DFT results

Pb (I4_1/amd)
functional: PW91
cell volume per atom: 32.9 A^3/atom
measured: Pb (Fm-3m): volume = 30.32 Å³/atom (diffraction)

IrRu (P4/mmm)
functional: PBEsol
cell volume per atom: 13.7 A^3/atom

ScCl3 (Pm-3m)
functional: AM05
remark: doubtful
electron band mass: 0.77 m_0

cubic BAs, under an applied pressure of 12 GPa
functional: GFN1-xTB (tight binding)
electron band mass: 0.33 m_0